Computed values

Calculations on the (110) surface of α-CsCl in Pm-3m (8.6 Å film) with HSE06@PBE yield a computed band gap of 5.6 eV. In experiments on bulk CsCl (Pm-3m), the band gap is 8.3 eV. With PBE+D3, we obtain for hexagonal K₃P(101̄0) in P6₃/mmc (9.9 Å slab) a vacuum work function of 1.9 eV. Calculations on orthorhombic Ni₂CuAg₃ in Amm2 with EAM (force field) yield a bulk modulus B_0 of 115 GPa. With WC, we obtain for orthorhombic In₃GaSb₄ in Amm2 (remark: doubtful: it includes the strain energy of another functional's geometry) a formation energy per atom of -0.1 eV/atom. Calculations on neutral Geᵢ in 4H-Ge (32-atom simulation cell) with DFT-r2SCAN (remark: doubtful: the moment doesn't fit the electron count, so bands are partly filled on this k-mesh) yield a computed occupied-unoccupied gap of 0.000 eV. Calculations on NbW3Se7S in Pm with rev-vdW-DF2 yield a density of states within about 0.4 eV of the Fermi energy of 0.381 states/eV per atom. Calculations on neutral Si_V in A15 V₃Si (32-atom simulation cell) with AM05 yield a density of states within about 0.4 eV of the Fermi energy of 0.997 states/eV per atom. Calculations on orthorhombic Zr₄CrN₅(010) in Immm (6.8 Å slab) with DFT-HSE06 yield a maximum local spin moment of 2.897 μ_B. Calculations on orthorhombic BiNbTe₃Se in Pmn2₁ with SCAN yield a density of states within about 0.4 eV of the Fermi energy of 0.451 states/eV per atom. With DFT (LDA), we obtain for an atomically thin sheet of monoclinic NbSnS₂Se₂ in P2/m (1-layer-thick film) (remark: doubtful: the cell's symmetry or starting geometry may have kept it from a lower structure) a density of states within about 0.2 eV of the Fermi energy of 0.479 states/eV per atom. With revPBE, we obtain for the (11-20) surface of CuPt-ordered In2PAs in R3m (8.4 Å film) an ionization potential (IP) of 4.9 eV. Calculations on neutral V_C (site 5 of 5) in monoclinic HfTa₂Nb₂C₅ in Cm (30-atom simulation cell) with DFT-r2SCAN yield a density of states within about 0.4 eV of the Fermi energy of 0.330 states/eV per atom. With MACE-MPA-0 (machine-learned potential), we obtain for orthorhombic GaB₃Sb₂P₂ in Cmm2 (remark: doubtful: it relaxed to a cell whose proportions differ from the given one's by over 8%) a formation energy per atom of 0.1 eV/atom. With RPBE, we obtain for neutral V_Ag in tetragonal TiAgAl₂ in P4/mmm (32-atom simulation cell) a density of states within about 0.4 eV of the Fermi energy of 0.532 states/eV per atom. Calculations on α-HAlO₂(010) (5.7 Å slab) with HSE06@PBE yield a computed band gap of 6.2 eV. Calculations on β-Ag₂Te(010) in P2₁/c (6.6 Å slab) with DFT-PBEsol yield an ionization potential (IP) of 4.8 eV. Calculations on the (100) surface of orthorhombic ZnSiN2 in Pna21 (13.1 Å film) with DFT-PBE yield an ionization potential (IP) of 5.6 eV. Calculations on Ge7C in P-3m1 with TPSS yield a density of states within about 0.4 eV of the Fermi energy of 0.124 states/eV per atom. With DFT-PBE, we obtain for orthorhombic ZrO₂(100) in Pca2₁ (7.9 Å slab) (remark: doubtful: the cells may differ in a second way, such as a distortion that only some of them made, so their differences needn't come from the stated change) an ionization potential (IP) of 7.3 eV. With PET-MAD-S 1.6 (machine-learned potential), we obtain for hexagonal HfMoN₂(112̄0) in P6̄m2 (4.4 Å slab) a surface energy σ of 2.5 J/m2. Calculations on the (10-10) surface of wurtzite CdS in P63mc (3.6 Å film) with r2SCAN+D4 yield a surface energy σ of 0.4 J/m2. With revPBE, we obtain for MgSiO3 in C2/m a reciprocal of the direction-averaged inverse hole effective mass of 2.761 m0. Calculations on cubic CaCl₂(111) in Fm3̄m (7.6 Å slab) with HSE06@PBE yield a conduction band minimum below the vacuum level of 1.7 eV. Calculations on rh-In₂O₃(0001) (4.9 Å slab) with DFT-PBEsol yield an ionization potential (IP) of 5.6 eV. Experiment gives In2O3 (Ia-3) an ionisation energy of 8.15 eV. Calculations on an atomically thin sheet of hexagonal WS₂ in P6₃/mmc (4 monolayers) with DFT (LDA) yield a cleaving energy of 0.2 J/m2. With HSE06@PBE, we obtain for a neutral Cs-on-Rb antisite in CsRbI2 in P4/mmm (32-atom cell) a computed largest eigenvalue gap in the neighborhood of the Fermi level of 4.529 eV and a computed occupied-unoccupied gap of 4.529 eV. Calculations on neutral V_In in rhombohedral InCu₃O₂ in R3̄m (24-atom simulation cell) with DFT-PBEsol yield a maximum host-atom displacement Δr_max of 0.108 angstrom. With DFT-PBE, we obtain for rhombohedral BaMgC₂O₆(112̄0) in R3̄m (10.2 Å slab) a surface energy σ of 0.7 J/m2. Calculations on tetragonal AgO₄I(110) in I4̄2m (14.7 Å slab) with DFT-PBEsol (remark: doubtful: it includes the strain energy of another functional's geometry) yield a surface energy σ of 0.1 J/m2. With DFT-PBEsol, we obtain for monoclinic Mg₂HfGeO₆ in Cm a formation energy per atom of -2.7 eV/atom. With DFT-PBE, we obtain for the (0001) surface of hexagonal diamond Si in P63/mmc (9.5 Å film, hydrogen-capped) an ionization potential (IP) of 4.6 eV. With PBE0@PBE, we obtain for tetragonal Cd₄HgTe₅(100) in I4̄ (10.3 Å slab) an ionization potential (IP) of 6.0 eV.